Simulation summary

1. ordered In₀.₅GaAl₀.₅O₃ (R3): MACE-MPA-0 (machine-learned potential) V/N 10 A^3/atom
2. AlInGa2N2As2 (Pc), 2 + 2 superlattice: MACE-MPA-0 (machine-learned potential) V/N 18 A^3/atom
3. Ti₄Si₂PbGe (Pmmm), 2 + 2 superlattice: PBE (remark: doubtful: the cells may differ in a second way, such as a distortion that only some of them made, so their differences needn't come from the stated change) V/N 17 A^3/atom
4. ordered MoS₁.₅Se₀.₅ (P3m1): GFN1-xTB (tight binding) (remark: doubtful: it relaxed to a cell whose proportions differ from the given one's by over 8%) V/N 18 A^3/atom
5. ordered Na₀.₅Li₀.₅TaO₃ (R3): LDA V/N 11 A^3/atom
6. ordered ZnSe₀.₅S₀.₅ (Pmn2₁): SevenNet-l3i5 (machine-learned potential) V/N 22 A^3/atom
7. LiLaCdAs₂ (Pmmm): r2SCAN V/N 22 A^3/atom
8. Fe₂Pt₃PdNi₂ (Pmm2): EAM (force field) V/N 13 A^3/atom
9. rutile GeO₂: PET-OMat-S (machine-learned potential) V/N 10 A^3/atom; vs experiment: volume = 9.22 Å³/atom (diffraction)
10. Ta₂NbVC₄ (P6̄m2), 1 + 1 superlattice: PBE V/N 11 A^3/atom
11. ordered In₀.₅Al₀.₅Sb₀.₅As₀.₅ (P3m1), 2 + 2 superlattice: MACE-MPA-0 (machine-learned potential) V/N 30 A^3/atom
12. ordered Hg₀.₅Zn₀.₅Te₀.₅Se₀.₅ (R3m): PBEsol V/N 28 A^3/atom
13. ordered Cs₀.₅Rb₀.₅Br (P4/mmm), 3 + 3 superlattice: r2SCAN V/N 38 A^3/atom
14. TaAsP (P2/m), 1 + 1 superlattice: PET-OMAD-S (machine-learned potential) V/N 17 A^3/atom
15. CuAu-ordered GaP₀.₅As₀.₅: MACE-MPA-0 (machine-learned potential) V/N 22 A^3/atom
16. YAlN₂ (P3m1): PET-MAD-S 1.6 (machine-learned potential) V/N 14 A^3/atom
17. LaYO₃ (P3̄m1), 2 + 2 superlattice: PET-MAD-S 1.6 (machine-learned potential) V/N 15 A^3/atom
18. ordered Sn₀.₅Ge₀.₅S₀.₂₅Se₀.₅Te₀.₂₅ (Pm), 4 + 4 superlattice: rev-vdW-DF2 V/N 26 A^3/atom
19. V₂GaP (P6₃/mmc): PET-MAD-S 1.6 (machine-learned potential) V/N 15 A^3/atom
20. CoCuIn (P3m1): PBE V/N 15 A^3/atom
21. CuAu-ordered GaAs₀.₅Sb₀.₅: PBE V/N 27 A^3/atom
22. FePdNi₂ (P4/mmm): PBEsol V/N 12 A^3/atom
23. Ni6FePt (Fm-3m), 1 + 1 superlattice: PBE V/N 12 A^3/atom
24. bct Sn (I4/mmm): PBE V/N 28 A^3/atom; vs experiment: volume = 29.51 Å³/atom (diffraction)
25. ε-HfH₂: PBEsol V/N 8 A^3/atom; vs experiment: volume = 8.79 Å³/atom (diffraction)
26. ordered PdSi₀.₅Ge₀.₅ (Pmc2₁), 1 + 1 superlattice: PBE V/N 16 A^3/atom
27. rhodochrosite (MnCO₃) (R3̄c): CHGNet 0.3.0 (machine-learned potential) (remark: not the ground state) V/N 11 A^3/atom; vs experiment: volume = 10.29 Å³/atom (295 K, diffraction)
28. ZrWN2 (P-6m2): PBEsol V/N 11 A^3/atom
29. ordered NbMo₀.₅W₀.₅SSe₃ (Pm), 2 + 2 superlattice: r2SCAN+rVV10 V/N 21 A^3/atom
30. Co₆AgIr (P6̄m2), 1 + 1 superlattice: PET-OMat-S (machine-learned potential) V/N 12 A^3/atom
31. ordered Ta₀.₅Nb₀.₅SiC₂ (P3m1), 2 + 2 superlattice: PET-OMAD-S (machine-learned potential) V/N 12 A^3/atom
32. IrCo₂Pt (C2/m): PBEsol V/N 13 A^3/atom